Computed values

Q: What does B3LYP give for rock-salt HfN (Fm-3m)?
A: The cell volume per atom is 11.9 Å³/atom.
When it is measured, the volume is 11.53 Å³/atom (diffraction).

Q: What does r²SCAN+D4 give for CsCl-type NiAl?
A: The incompressibility is 182 GPa.
In experiments on it, the bulk modulus is 166 GPa.

Q: What does DFT (PBEsol) give for NaOsO3 (Pnma)?
A: The incompressibility is 161 GPa.
In experiments on it, the bulk modulus is 152 GPa (orthorhombic perovskite, synchrotron XRD compression to 41 GPa).

Task: estimate the SCAN result for α-CsCl.
Answer: lattice parameter a 4.118 Å
Experiment gives it a = 4.121 Å (CsCl type, 298 K, X-ray diffraction).

Q: What does DFT (r2SCAN) give for orthorhombic Co2Si?
A: The site-resolved spin magnetic moment of Co is 1.08 Bohr magnetons.

Task: estimate the B3LYP result for C40 CrSi2 (P6222).
Answer: calculated band gap Eg 1.73 eV
In the lab, it shows a band gap of 0.3 eV (approximate value).

Q: What does r²SCANh give for Pr2Te4O11 (C2/c)?
A: The cell volume per atom is 15.7 Å³/atom.
When it is measured, the volume is 14.89 Å³/atom (diffraction).

Q: What does hybrid DFT (HSE06) give for Nb (Im-3m)?
A: The cell volume per atom is 17.9 Å³/atom.
In experiments on it, the volume is 18.56 Å³/atom (diffraction).

Q: What does PBE+D3 give for PtHg2 (P4/mmm, No. 123)?
A: The lattice parameter a is 4.744 Å and the c-axis lattice parameter is 2.959 Å.
Experimentally, it has a = 4.68, c = 2.91 Å.

Task: estimate the r²SCANh result for NaInSe2 (R-3m, No. 166).
Answer: calculated direct band gap 2.29 eV

Q: What does HSEsol give for Li2WO3(TeO3) (P2_1/c, No. 14)?
A: The lattice parameter a is 5.332 Å, the length of lattice vector b is 12.867 Å, the c-axis lattice parameter is 8.435 Å and the unit-cell angle β is 125.09 degrees.

Task: estimate the hybrid DFT (HSE06) result for cubic CoO (Fm-3m, No. 225) (remark: in its own antiferromagnetic order).
Answer: magnetic moment per atom 0.00 μ_B/atom

Task: estimate the r²SCAN-L result for OsTe2 (Pa-3).
Answer: cell volume per atom 22.6 Å³/atom
As measured, it has a volume of 21.81 Å³/atom (diffraction).

Q: What does PBE0 give for CeIr2 (Fd-3m)?
A: The enthalpy of formation is -0.87 eV atom⁻¹.

Q: What does rev-vdW-DF2 give for tetragonal Mo2N?
A: The elastic modulus C33 is 401 GPa, the elastic modulus C44 is 55.2 GPa and the elastic modulus C66 is 152 GPa.

Q: What does r²SCANh give for In6S7 (P2_1/m, No. 11)?
A: The enthalpy of formation is -0.73 eV atom⁻¹.

Q: What does vdW-DF2 give for MnWO4 (P2/c, No. 13)?
A: The site-resolved spin magnetic moment of Mn is 4.00 Bohr magnetons.
When it is measured, the ordered moment is 4.42 μB (for Mn).

Task: estimate the PBE+D3 result for β-PdH.
Answer: enthalpy of formation -0.11 eV atom⁻¹

Task: estimate the vdW-DF-cx result for zinc-blende AlP.
Answer: calculated band gap Eg 1.55 eV
In the lab, it shows a band gap of 2.45 eV (zincblende, 298 K, indirect).

Task: estimate the revPBE+D3 result for Pb2V2O5(SeO3)2 (P-1, No. 2) (remark: D3 may have made this false).
Answer: calculated band gap Eg 2.44 eV
Experiment gives Pb2V2O5(SeO3)2 (triclinic) a band gap of 2.39 eV.

Q: What does r²SCAN+D3 give for K2CuGa3Se6 (C2/c, No. 15)?
A: The lattice parameter a is 10.978 Å, the length of lattice vector b is 11.003 Å, the c-axis lattice parameter is 20.623 Å and the unit-cell angle β is 97.70 degrees.

Task: estimate the DFT (PBE) result for X2-Y2SiO5 (C2/c, No. 15).
Answer: cell volume per atom 13.8 Å³/atom
Experiment gives it a volume of 13.32 Å³/atom (diffraction).

Q: What does revPBE give for ZnTe?
A: The incompressibility is 39 GPa.
Measurements on ZnTe (F-43m) find a bulk modulus of 51 GPa.

Task: estimate the revPBE+D3 result for HoB2 (P6/mmm, No. 191).
Answer: cell volume per atom 11.5 Å³/atom
As measured, it has a volume of 11.85 Å³/atom (diffraction).

Task: estimate the revPBE+D3 result for KCN (Pmmn).
Answer: cell volume per atom 23.3 Å³/atom

Q: What does r²SCAN+D3 give for Heusler Ni2MnSn (Fm-3m)?
A: The cell volume per atom is 13.4 Å³/atom.
Experimentally, it has a volume of 13.85 Å³/atom (diffraction).

Task: estimate the LAK result for chalcopyrite CuInTe2.
Answer: elastic modulus C33 63.6 GPa, elastic modulus C44 28.8 GPa and elastic modulus C66 28.8 GPa

Q: What does revPBE give for Ba3Gd2P4S16 (Pbcn, No. 60) (remark: in its own antiferromagnetic order)?
A: The magnetic moment per atom is 0.00 μ_B/atom.

Q: What does BLYP give for BaMgF4 (Cmc2_1, No. 36)?
A: The high-frequency dielectric constant is 2.22.

Task: estimate the revPBE+D3 result for Ba3Er2P4S16 (Pbcn).
Answer: lattice parameter a 18.818 Å, length of lattice vector b 10.115 Å and c-axis lattice parameter 12.431 Å
As measured, it has a = 19.078, b = 10.241, c = 12.568 Å (293 K, diffraction, on the paper's own axes).

Task: estimate the vdW-DF-cx result for B2 RuGa (Pm-3m).
Answer: site-resolved spin magnetic moment of Ru 0.00 Bohr magnetons

Task: estimate the SCAN result for Cs3Sb2Br9 (P-3m1, No. 164).
Answer: lattice parameter a 7.914 Å and c-axis lattice parameter 9.761 Å
Measurements on it find a = 7.896, c = 9.699 Å (trigonal layered halide perovskite, synchrotron powder XRD).